Cl2CsFPb (Cmmm, no. 65) | PBE | volume per atom 32.6 A^3/atom
diamond cubic Si(110) surface (Fd-3m, no. 227), H-passivated thin film, t = 7.7 Å | PBEsol | calculated energy gap 1.10 eV [measured: bulk Si (diamond structure, Fd-3m): band gap = 1.12 eV]
GeO8SnZr2 (Immm, no. 71) | SevenNet-l3i5 (machine-learned potential) (remark: doubtful: the cell and its end members may not have kept one structure) | energy of mixing ΔE_mix (reference states: ZrSnO4 and ZrGeO4, both in space group Cmmm) 1.745 meV atom⁻¹
hexagonal CdTe(11-20) surface, 9.2 Å thick film | HSE06@PBE | calculated energy gap 2.37 eV [measured: CdTe (P63mc): band gap = 1.47 eV (film, UV-Vis absorption)]
zinc-blende CTa(110) surface, 8.5 Å thick film | PET-OMat-S (machine-learned potential) | surface energy 2.04 J m-2 [measured: CTa (phase not stated): mean surface energy = 1.29 J/m² (1373 K)]
titanium ruthenium oxide (TiRuO4) (Cmmm, no. 65), (010) surface plane, 13.2 Å thick film | r2SCAN | work function Φ 5.99 eV
vanadium tungsten nitride (VW2N3) (Amm2, no. 38), Va_W× (site 1 of 2), relative to the pure elements, supercell of 30 atoms | r2SCAN | defect formation enthalpy ΔHf -2.56 eV
L12 LaPd3(111) surface (Pm-3m, no. 221), 4.8 Å thick film | PET-OMat-S (machine-learned potential) | surface energy 0.93 J m-2
zirconium sulfide (ZrS2) (P21/c, no. 14) | PBEsol | separation of the closest pair of atoms 2.476 Å
MoSeTe (R3m, no. 160) | LDA | enthalpy of formation -0.45 eV atom⁻¹
indium gallium aluminum oxide (In2GaAlO6) (P1, no. 1) | HSE06@PBE | calculated largest spacing between adjacent energy levels near the Fermi level 2.992 eV | calculated energy gap between occupied and unoccupied states 2.992 eV
CoPdNi intermetallic (P3m1, no. 156) | EAM (force field) | lowest optical phonon frequency at Γ (imaginary shown as negative) 87.48 1/cm
AsIn4P3 (I-42m, no. 121) | AM05 | calculated largest spacing between adjacent energy levels near the Fermi level 0.335 eV | calculated energy gap between occupied and unoccupied states 0.335 eV
Ni2Ge (Pnma), (001) surface, 10.9 Å film | PBE | surface energy 1.54 J m-2
tetragonal SrTiO3 (I4/mcm) | PBEsol | lattice parameter a 5.489 Å | c-axis length 7.814 Å | density ρ 5.177 g/cm3 | mean nearest-neighbour distance 2.085 Å | average distance between Sr and its 12 nearest neighbours 2.753 Å [measured: a = 5.507, c = 7.796 Å (50 K); SrTiO3 (isometric, Pm-3m): density = 5.13 g/cm³ (single crystal)]
Ir2LiNaO12Sr6 (R32, no. 155) | PW91 | DOS within ~0.4 eV of EF 0.418 states/eV per atom | spin polarisation near the Fermi level -46.25 % | maximum local spin moment 1.062 μB